Simulation summary

Compound, Symmetry, System, experiment, Functional, Result
NaMnCl3, R-3, -, "formation enthalpy -214.5 kcal/mol (298 K, solution calorimetry)", r2SCAN+U+rVV10, ΔE_f -1.81 eV per atom
tetragonal Na5NTe, "P4/mmm, tetragonal", -, -, DFT-r2SCAN, V/N 28.3 Å³/atom
TlScS2, R-3m, -, TlScS2 (P63/mmc): band gap 1.51 eV (optical), DFT-HSE06, calculated band gap 1.28 eV
orthorhombic LiGe2N3, "Cmc21, orthorhombic", "gap: HSE06, wavelength: 589, thickness: 500", -, "r2SCAN with independent particles and HSE06's gap, at long wavelengths", zero-frequency IPA refractive index n(0) 2.16; independent-particle birefringence Δn in the long-wavelength limit 0.056